Computed values

Q: What does LDA give for orthorhombic Ga$_{2}$Co$_{3}$Ge (space group Cmmm, #65)?
A: The total magnetic moment per atom is 0.2 μB per atom.

Task: estimate the r²SCAN result for MnCoAl (space group P4/nmm).
Answer: total magnetic moment per atom 0.6 μB per atom

Q: What does HSE06 give for trigonal RuPbTeO$_{6}$ (space group P312, #149) (at 5 GPa)?
A: The total magnetic moment per atom is 0.2 μB per atom.

Task: estimate the mTASK result for tetragonal GaCoMn$_{2}$ (space group P4mm, #99) (on the lattice of Mn2CoAl).
Answer: total magnetic moment per atom 2.3 μB per atom
Experimentally, unstrained GaCoMn2 (F-43m) has a saturation moment per atom of 0.525 μB (5 K, magnetometry).

Q: What does LDA give for AlB2-type MnB$_{2}$?
A: The total magnetic moment per atom is 0.0 μB per atom.
Experiment gives it a saturation moment per atom of 0.19 μB (per Mn atom, corrected for Mn3B4 impurity).

Q: What does PBEsol give for orthorhombic VZrHf$_{2}$N$_{4}$ (space group Pmmm, #47)?
A: The total magnetic moment per atom is 0.1 μB per atom.

Q: What does r²SCAN+D3(BJ) give for trigonal ZnVBaF$_{6}$ (space group P312, #149)?
A: The total magnetic moment per atom is 0.3 μB per atom.

Q: What does r²SCAN+rVV10 give for VMnF6 (space group R-3) (remark: not the ground state)?
A: The total magnetic moment per atom is 0.5 μB per atom.

Q: What does LDA give for cubic GaIrRuV (space group F$\bar{4}$3m, #216)?
A: The total magnetic moment per atom is 0.2 μB per atom.

Task: estimate the LDA result for rhombohedral RuLiF$_{6}$ (space group R$\bar{3}$, #148).
Answer: total magnetic moment per atom 0.4 μB per atom

Task: estimate the LDA result for trigonal MnTiTe$_{4}$ (space group P$\bar{3}$m1, #164) (at 2 GPa).
Answer: total magnetic moment per atom 0.4 μB per atom

Task: estimate the PBEsol+SOC result for MnSn4 (space group Im-3m).
Answer: total magnetic moment per atom 0.7 μB per atom

Q: What does HSE12s give for rhombohedral IrEuGe$_{2}$ (space group R$\bar{3}$m, #166) (remark: doubtful: it relaxed to a cell whose proportions differ from the given one's by over 8%)?
A: The total magnetic moment per atom is 1.7 μB per atom.

Q: What does r²SCAN+rVV10 give for orthorhombic Pt$_{3}$CoO$_{6}$ (space group Cmmm, #65) (at 8 GPa) (remark: not the ground state)?
A: The total magnetic moment per atom is 0.3 μB per atom.

Q: What does PBEsol give for tetragonal Fe$_{2}$Mn$_{4}$GeSi (space group P$\bar{4}$m2, #115) (at 8 GPa) (remark: doubtful)?
A: The total magnetic moment per atom is 0.5 μB per atom.

Task: estimate the r²SCAN result for trigonal FeSc$_{5}$Se$_{6}$ (space group P$\bar{3}$1m, #162) (remark: not the ground state).
Answer: total magnetic moment per atom 0.2 μB per atom

Q: What does PBEsol give for rhombohedral Mn$_{4}$HgS$_{2}$Te$_{3}$ (space group R3m, #160) (remark: not the ground state)?
A: The total magnetic moment per atom is 1.9 μB per atom.

Task: estimate the r²SCAN result for Heusler Co$_{2}$MnSi (+4.5% biaxial strain in the (110) plane, other dimensions held).
Answer: total magnetic moment per atom 1.3 μB per atom
Experiment gives unstrained Co2MnSi (L21, Fm-3m) a saturation moment per atom of 1.2 μB (polycrystal, bulk sample).

Task: estimate the PBEsol+SOC result for trigonal RuMn$_{2}$C$_{6}$As$_{6}$ (space group P$\bar{3}$1m, #162).
Answer: total magnetic moment per atom 0.7 μB per atom

Task: estimate the PBEsol result for CaLaPrZn (space group I4/mmm).
Answer: total magnetic moment per atom 0.7 μB per atom

Q: What does PBEsol give for trigonal VInCaF$_{6}$ (space group P312, #149)?
A: The total magnetic moment per atom is 0.2 μB per atom.

Task: estimate the HSE03 result for orthorhombic CuGeO$_{3}$ (-0.5% biaxial strain in the (001) plane) (remark: not the ground state).
Answer: total magnetic moment per atom 0.2 μB per atom

Task: estimate the rMS-RPBEl result for cubic Ga$_{4}$Mn (space group Im$\bar{3}$m, #229) (+2% biaxial strain in the (111) plane, other dimensions held).
Answer: total magnetic moment per atom 0.0 μB per atom

Q: What does LDA give for tetragonal CdNi$_{2}$Pt$_{3}$ (space group P4/mmm, #123)?
A: The total magnetic moment per atom is 0.3 μB per atom.